Task: estimate the DFT-PBEsol result for CuBiO$_4$ in Cmmm.
Answer: atomic volume 11.7 A^3/atom

Q: What does SevenNet-0 (machine-learned potential) give for CoLaSi in P4/nmm (remark: without LO-TO splitting)?
A: The highest optical phonon frequency at Γ is 362 cm^-1.

Q: What does DFT-PBEsol give for KNaCu2Te2 in P-3m1?
A: The wavenumber of the lowest-lying optical phonon at the Brillouin zone centre (negative if imaginary) is 35.67 cm^-1.

Q: What does r2SCAN+SOC give for Ag$_3$Pd$_2$Mg in P6/mmm?
A: The ΔH$_f$ is -0.07 eV per atom.

Q: What does DFT-r2SCAN give for Zn$_2$SiO$_4$ phase II?
A: The atomic volume is 11.3 A^3/atom.
In experiments on Zn2SiO4 (R-3), the volume is 12.46 Å³/atom (diffraction).

Q: What does SG4 give for FrK2F3 in P-3m1 (+2.4% uniaxial strain along [0001], other dimensions held)?
A: The strain energy E$_s$ is 1.038 meV atom⁻¹ and the uniaxial stress σ (positive in tension) is 0.962 GPa.

Task: estimate the PET-OMAD-S (machine-learned potential) result for HfTa$_4$VC$_6$ in P$\bar{3}$m1.
Answer: K$_0$ 289 GPa

Q: What does DFT-HSE06 give for MgCs$_2$Cl$_4$ in I4/mmm?
A: The computed direct gap E$_g$,dir is 6.343 eV.

Task: estimate the DFT-PBEsol result for Hg$_3$BeMg$_2$Se$_3$Te$_3$ in Cm (remark: without LO-TO splitting).
Answer: highest optical phonon frequency at Γ 386 cm^-1

Task: estimate the DFT-r2SCAN result for Ag$_2$Sb$_2$Se$_3$S$_3$ in Cm.
Answer: atomic volume 23.7 A^3/atom

Task: estimate the DFT-HSE06 result for Ga$_2$Au$_2$Se$_3$Te in C2.
Answer: density 7.146 g/cm³, average nearest-neighbour interatomic distance 2.481 angstrom, cell length a 12.76 angstrom, b-axis lattice constant 6.023 angstrom, c 6.127 angstrom and angle between the a and c axes of the conventional cell 117.6 °

Task: estimate the DFT-r2SCAN result for YSc$_4$N$_5$ in I4/m.
Answer: harmonic mean of the directional hole effective masses 0.357 m₀, Voigt–Reuss–Hill shear modulus 153.8 GPa, modulus of elasticity (Hill average) 367.0 GPa, elastic tensor component C$_{11}$ 400.0 GPa and elastic tensor component C$_{12}$ 98.10 GPa

Task: estimate the DFT-r2SCAN result for SnAuAg$_4$ in C2 (remark: without LO-TO splitting).
Answer: highest optical phonon frequency at Γ 152 cm^-1

Task: estimate the MS1 result for SnPd$_2$Ti in I4/mmm.
Answer: computed band gap E$_g$ 0.00 eV

Q: What does vdW-DF-C09 give for Ir2Zn3 in R-3m?
A: The atomic volume is 13.5 A^3/atom.

Q: What does TM give for 2H-SiC in P63mc (+4.5% shear strain between [1-100] and [11-20])?
A: The strain energy E$_s$ is 12.81 meV atom⁻¹ and the tangential stress is 8.886 GPa.